Within DFT-PBE, Co$_2$RhNiP$_2$ (P$\bar{6}$2m, hexagonal) (pressurized to 10 GPa) is found to have a cell length a of 5.986 Å, a lattice parameter c of 6.467 Å, a density of 8.474 g/cm^3, an average nearest-neighbor distance of 2.252 Å, a shortest Co–X distance (X in the first shell) of 2.330 Å and a longest Co bond length in the first coordination shell of 2.865 Å.
Within DFT-PBE, cinnabar-type mercury telluride ((0001)-plane biaxial strain: -0.5%) is found to have a cell length a of 4.720 Å, a lattice parameter c of 10.43 Å, a density of 8.125 g/cm^3, an average nearest-neighbor distance of 2.740 Å, a shortest Hg–X distance (X in the first shell) of 2.740 Å and a longest Hg bond length in the first coordination shell of 2.740 Å. In the lab, unstrained HgTe (F-43m) shows a density of 8.17 g/cm³.
TaNbN2 (Pmm2) (-1% biaxial strain in the (010) plane) was studied in DFT-PBE, where its cell length a equals 2.862 Å, its length of lattice vector b equals 2.974 Å, its lattice parameter c equals 5.069 Å, its density equals 11.62 g/cm^3, its average nearest-neighbor distance equals 2.214 Å and its shortest Nb–X distance (X in the first shell) equals 2.233 Å.
Mn$_2$CoSb (F$\bar{4}$3m, cubic) was studied in DFT-PBEsol, where its cell length a equals 5.901 Å, its density equals 9.390 g/cm^3 and its average nearest-neighbor distance equals 2.555 Å. In the lab, it shows a = 5.904 Å (polycrystal, powder XRD).